DFT results

| Formula | Space group | System | Theory | Remark | top zone-centre optical mode [1/cm] | experiment |
|---|---|---|---|---|---|---|
| Zr3Mg2 intermetallic | R-3m, rhombohedral | - | r²SCAN | without LO-TO splitting | 298 | - |
| SnCdCu2S2Se2 | Fmm2, orthorhombic | - | r²SCAN | without LO-TO splitting | 315 | - |
| Gd3ScO | Pm-3m | -2.4% biaxial strain in the (001) plane | PBEsol | not the ground state; without LO-TO splitting | 367 | - |
| Ca5MgS6 | C2/m | - | PBEsol | without LO-TO splitting | 287 | - |
| PtSSe | C2/m | -1.2% biaxial strain in the (100) plane | HSE06+D3(BJ) | without LO-TO splitting | 361 | - |
| niobium sulfide NbS | P-6m2, hexagonal | ε_biax = -1% in the (10-10) plane | r²SCAN | without LO-TO splitting | 374 | - |
| indium aluminum antimonide InAl4Sb5 | I-4, tetragonal | - | SevenNet-l3i5 (machine-learned potential) | without LO-TO splitting | 274 | - |
| gadolinium vanadium oxide GdVO4 | P4/nbm, tetragonal | uniaxially strained by -3% along [110] | HISS | without LO-TO splitting | 886 | unstrained GdVO4 (I41/a): highest zone-centre phonon 830 cm⁻¹ (Raman) |
| Ga5P3As2 | Cm, monoclinic | 2 GPa | PBEsol | without LO-TO splitting | 379 | - |
| Cu3AsTe4 | I-42m | - | PBEsol | without LO-TO splitting | 196 | - |
| Sc2SiGeSe6 | R3, rhombohedral | - | HSE06+D3(BJ) | without LO-TO splitting | 481 | - |
| HfGeS2 | R-3m, rhombohedral | - | SOGGA | without LO-TO splitting | 361 | - |